First-principles data

| Crystal | Symmetry | System | observed | Method | Remark | Result |
|---|---|---|---|---|---|---|
| trigonal HfSSe | P3̄m1 | - | - | DFT-LDA | - | mean atomic volume 22.0 A^3/atom |
| cubic ordered Si₀.₅Sn₀.₅ | Fm3̄m | - | - | PET-MAD-S 1.6 (machine-learned potential) | - | energy per atom referenced to the R3m structure 262.7 meV per atom |
| rhombohedral SnPbLa₂O₆ | R3̄ | - | - | LAK | doubtful: it includes the strain energy of another functional's geometry | E_form -2.73 eV/atom |
| hexagonal ReTiS₄ | P6̄m2 | - | - | DFT-LDA | - | near-Fermi-level density of states (DOS, window half-width ≈ 0.2 eV) 0.706 states/eV per atom |
| cubic NiSi₂ | Fm3̄m | - | - | optB88-vdW | - | near-Fermi-level density of states (DOS, window half-width ≈ 0.2 eV) 0.288 states/eV per atom; Fermi velocity averaged over the Fermi surface 6.976 10⁵ m/s |
| monoclinic NiCoO₂ | P2/m | +2.4% biaxial strain in the (100) plane | - | rigid-ion Morse (force field) | - | mean atomic volume 9.7 A^3/atom |
| Mg4Ge2SnSiN8 | P1 | - | - | SevenNet-0+D3(BJ) (machine-learned potential) | - | mean atomic volume 12.0 A^3/atom |
| trigonal TiHgNSb | P3m1 | - | - | DFT (PBE) | doubtful | near-Fermi-level density of states (DOS, window half-width ≈ 0.2 eV) 0.133 states/eV per atom |
| TiTa2CN2 | P-3m1 | - | - | DFT (PBEsol) | - | c-axis resistivity scaling figure of merit (ρ0λ) 6.113 10⁻¹⁶ Ω m² |
| Hg3Zn3S5Se | P3m1 | - | - | DFT (PBEsol) | - | a-axis length 3.971 Å; lattice constant c 19.97 Å; mass density 6.313 g/cm^3; mean nearest-neighbor separation 2.405 Å |
| WMoGeSi3 | Cm | - | - | PET-MAD-S 1.6 (machine-learned potential) | - | bulk modulus K 188 GPa |
| tetragonal ordered MgS₀.₂₅Se₀.₂₅Te₀.₅ | P4̄2m | - | - | PET-OMat-S+D3(BJ) (machine-learned potential) | - | lowest optical phonon frequency at Γ (imaginary shown as negative) 51.17 cm⁻¹ |
| NiAs-type SnCu | P63/mmc | - | - | LAK | - | near-Fermi-level density of states (DOS, window half-width ≈ 0.2 eV) 0.285 states/eV per atom; Fermi velocity averaged over the Fermi surface 11.84 10⁵ m/s |
| scheelite-type TcKO₄ | I4₁/a | at 12 GPa | TcKO4 (I41/a) at ambient pressure: volume = 16.99 Å³/atom (diffraction) | MACE-MPA-0 (machine-learned potential) | - | mean atomic volume 13.9 A^3/atom |
| rhombohedral ordered HgSe₀.₅Te₀.₅ | R3m | - | - | PBE+D3(BJ) | - | lowest optical phonon frequency at Γ (imaginary shown as negative) 16.89 cm⁻¹ |
| trigonal SnHfSSe₃ | P3m1 | - | - | PBE+D3(BJ) | - | effective mass of electrons 0.39 m_0 |
| tetragonal Co₈Mo₃Ti | P4̄m2 | +2% biaxial strain in the (001) plane | - | SCAN | - | near-Fermi-level density of states (DOS, window half-width ≈ 0.4 eV) 1.110 states/eV per atom; spin polarisation in the vicinity of the Fermi level -17.85 %; maximum atom-resolved spin moment 1.675 μ_B |
| cubic RuSe₂ | - | - | - | optB88-vdW | - | calculated direct band gap 0.580 eV |
| orthorhombic GdBaNa₄Si₈ | Ima2 | - | - | PBE+U | - | maximum atom-resolved spin moment 7.040 μ_B |
| Ge | - | - | density = 5.36 g/cm³ (diamond, 293 K), a = 5.66 Å (diamond) | DFT (PBEsol) | - | mass density 5.243 g/cm^3; mean nearest-neighbor separation 2.463 Å; a-axis length 5.688 Å; minimum distance from Ge to any other atom 2.463 Å |
| monoclinic Zr₄Hf₃N₇ | C2/m | - | - | DFT (PBE) | - | E_form -1.76 eV/atom |
| rhombohedral TaLi₇O₆ | R3 | -1.5% uniaxial strain along [0001] | - | DFT-LDA | - | average transverse strain 0.464 % |
| HfZr3C2N2 | Cm | -4.5% biaxial strain in the (001) plane, other dimensions held | - | DFT-LDA | doubtful: the k-mesh, or the interpolation on it, may be too coarse | near-Fermi-level density of states (DOS, window half-width ≈ 0.2 eV) 0.239 states/eV per atom |
| monoclinic ordered AlTa₀.₅Nb₀.₅O₄ | Cm | - | - | DFT (PBE) | - | mean atomic volume 12.1 A^3/atom |
| trigonal AlGa₂N₃ | P3m1 | +1.6% biaxial strain in the (10-10) plane, other dimensions held | AlGa2N3 (alloy, P63mc): band gap = 4.09 eV (film, photoluminescence peak) | HSE06@PBE | - | calculated band gap 3.36 eV |
| Ni3GeSi | Cmcm | +4.5% shear strain between [001] and [100] | - | LAK | - | near-Fermi-level density of states (DOS, window half-width ≈ 0.2 eV) 0.403 states/eV per atom |
| VTiTe₄ | - | ultrathin sheet | - | DFT (PBEsol) | - | total magnetic moment per atom 0.21 Bohr magnetons per atom |
| monoclinic NbYZn₂O₆ | Cc | - | - | r2SCAN meta-GGA | - | mean distance between the Zn site and its first-shell neighbors 2.079 Å |
| Li3CaMnAs3 | R-3 | - | - | HSE06 hybrid DFT | - | total magnetic moment per atom 0.00 Bohr magnetons per atom |
| orthorhombic Al₄CuZr | Cmme | - | - | EAM (force field) | doubtful: it relaxed to a cell whose proportions differ from the given one's by over 8% | lowest optical phonon frequency at Γ (imaginary shown as negative) -81.57 cm⁻¹ |
| monoclinic MgCdSn₃Se₅ | Cm | - | - | PET-MAD-S 1.6 (machine-learned potential) | - | Voigt–Reuss–Hill shear modulus 9.82 GPa; Young's modulus (Voigt–Reuss–Hill average) 27.35 GPa; Hill-averaged Poisson ratio 0.393; isotropic aggregate VP 3.099 km/s; shear sound speed (polycrystalline) 1.301 km/s; elastic Debye temperature θD 149.0 K |
| orthorhombic AuLiClI | Pmm2 | - | - | PBE+D3(BJ) | - | mass density 5.810 g/cm^3; mean nearest-neighbor separation 2.510 Å; a-axis length 4.319 Å; unit-cell edge length b 4.642 Å; lattice constant c 5.222 Å; mean distance d_avg of the 2 nearest atoms from the Li site 2.367 Å |